Calculations on a (010)-oriented CoAl2Si2 surface (space group C2/m) (t_film = 3.7 Å) with DFT-LDA (remark: doubtful: it includes the strain energy of another functional's geometry) yield a surface energy of 1.67 J/m².
Calculations on a film, in (100) orientation, of SrPd2Si2 (about 8 Å thick, with zinc in place of the outermost palladium) with HISS+SOC yield a work function of 3.85 eV.
Calculations on P at the Se position (P_{Se}) (site 1 of 4) in TaMoS2Se2 (space group P3m1) (1 in every 12 substituted) with r2SCAN+D3(BJ) yield a substitution energy of 1.42 eV.
With HSE06 hybrid DFT, we obtain for a neutral vacancy on the Al sublattice (V_{Al}) (4-fold site) in In4Al2N5As (space group Cm) (36-atom supercell, elemental reference states) (remark: doubtful: it includes the strain energy of another functional's geometry) a defect formation energy of 6.90 eV.
Calculations on a (10-10)-oriented Ca2Pd6As3 surface (space group P-62m) (t_film = 12.6 Å) with r2SCAN+SOC yield a density of states within about 0.2 eV of the Fermi level of 0.332 states/eV per atom.
Calculations on the (100) surface of LiO3 (space group Imm2) (8.2 Å film) with MS1 (remark: doubtful: it includes the strain energy of another functional's geometry) yield a surface energy of 0.28 J/m².
Calculations on Cs2PdI2Br4 (space group I4/mmm) with r2SCAN+rVV10 yield a theoretical widest gap near the Fermi level of 0.674 eV and a theoretical gap between filled and empty levels of 0.674 eV.
Calculations on Mg7NiO8 (space group P4/mmm) with HSE06 hybrid DFT yield a theoretical widest gap near the Fermi level of 3.589 eV, a theoretical gap between filled and empty levels of 3.589 eV and a largest spin moment on one atom of 1.749 μB.
Calculations on a (11-20)-oriented BaPdAg2 surface (space group R-3m) (t_film = 9.3 Å) with PET-MAD-S 1.6 (machine-learned potential) yield a surface energy of 0.84 J/m².
When Na3POS3 (Cmc21) is measured, a = 9.511, b = 11.546, c = 5.932 Å (diffraction, on the paper's own axes). Calculations on Na3POS3 (space group Cmc2_1) with HSE06 hybrid DFT yield a lattice constant a of 9.556 Å, a lattice constant b of 11.62 Å and a lattice constant c of 5.932 Å.
With HISS, we obtain for a neutral C interstitial in CaY2Rh9 (space group C2/m) (36-atom cell) a density of states within about 0.4 eV of the Fermi level of 0.537 states/eV per atom.
With r2SCAN meta-GGA, we obtain for BaSrCaTcO6 (space group I-4) a volume of 14.1 Å³ per atom.